Task: estimate the LDA result for Sr₆AlGaO₂ [#123] (P4/mmm configuration, 67% heteroatomic pairs) (remark: doubtful: it includes the strain energy of another functional's geometry).
Answer: relative energy vs. Fm-3m ordering -0.300 meV/atom

Task: estimate the PBEsol result for Co₂Ag₃Al₃ [#123].
Answer: magnetic moment per atom 0.11 μB per atom

Q: What does rev-vdW-DF2 give for Mg₂Au₂Ga [#43]?
A: The density of electronic states g(E) within roughly 0.2 eV on either side of the Fermi level is 0.316 states/eV per atom.

Q: What does PBEsol give for In₄Al₂Sb₃As₃ [#115] (+2.4% equibiaxial strain in (001), other strain components zero)?
A: The calculated bandgap is 0.00 eV.

Task: estimate the rev-vdW-DF2 result for InTeBr [#12].
Answer: cell volume per atom 32.4 Å³ per atom
Measurements on InTeBr (P21/c) find a volume of 34.31 Å³/atom (diffraction).

Q: What does r²SCAN give for WMoIrCu [#25] (uniaxial ε_[010] = +2%, ε_⊥ = 0)?
A: The average distance from each atom to its closest neighbor is 2.709 angstrom, the smallest first-neighbour distance of molybdenum is 2.695 angstrom and the d_max from Mo to its first coordination shell is 2.836 angstrom.

Q: What does r²SCAN give for TiO₂-B (uniaxial ε_[100] = +1%, ε_⊥ = 0)?
A: The m_e* is 2.16 m_e.
In experiments on unstrained TiO2 (anatase, I41/amd), the electron mass is 1 m_e (single crystal).

Q: What does r²SCAN give for Au2CdGeS4 [Pmn21] (-0.8% biaxial strain in the (100) plane)?
A: The d_max from Cd to its first coordination shell is 2.959 angstrom and the perpendicular strain ε_⊥ along the (100) normal is 0.569 %.

Q: What does mBJ give for Sn3P4 [P-43m] (+0.8% biaxial strain in the (111) plane)?
A: The E_onset (α = 10 μm⁻¹) is 1.887 eV, the R at 589 nm is 38.77 %, the index of refraction at 589 nm is 4.147, the imaginary refractive index (589 nm) is 0.774, the index of refraction at 193 nm is 1.265 and the imaginary refractive index (193 nm) is 2.535.

Task: estimate the LDA result for ZrOTe [P63mc].
Answer: density of electronic states g(E) within roughly 0.2 eV on either side of the Fermi level 0.324 states/eV per atom

Task: estimate the r²SCAN+D3(BJ) result for Ge6H22N2O6P2 [P21/c] (remark: doubtful).
Answer: reciprocal of the direction-averaged inverse hole effective mass 3.683 m_e

Q: What does r²SCAN give for KInS₂ [#56] (at the lattice parameters of AgInS₂)?
A: The average distance from each atom to its closest neighbor is 2.662 angstrom and the mean K-site bond distance (CN = 4) is 3.115 angstrom.

Task: estimate the SCAN+rVV10 result for NiW [#221] (at the lattice parameters of NiMn).
Answer: magnetic moment per atom 0.01 μB per atom

Q: What does r²SCAN give for hexagonal-diamond Ge [#194]?
A: The crystal density is 5.284 g cm⁻³, the average distance from each atom to its closest neighbor is 2.452 angstrom, the cell length a is 3.997 angstrom, the c-axis lattice parameter is 6.600 angstrom and the mean Ge-site bond distance (CN = 4) is 2.457 angstrom.
In experiments on Ge (P63/mmc), a = 3.986, c = 6.577 Å (nanostructure, synchrotron X-ray diffraction). In experiments on Ge (α, Fd-3m), the density is 5.32 g/cm³.

Task: estimate the mBJ result for SiO2 [I4/m].
Answer: calculated smallest direct gap 8.300 eV
Experimentally, SiO2 (P42/mnm) has an optical gap of 8.75 eV (single crystal, 290 K, optical absorption threshold).

Task: estimate the r²SCAN result for Nb₇Si [#139].
Answer: crystal density 8.089 g cm⁻³, average distance from each atom to its closest neighbor 2.819 angstrom, cell length a 4.641 angstrom, c-axis lattice parameter 12.93 angstrom and mean radius of the first coordination shell around the niobium site 2.959 angstrom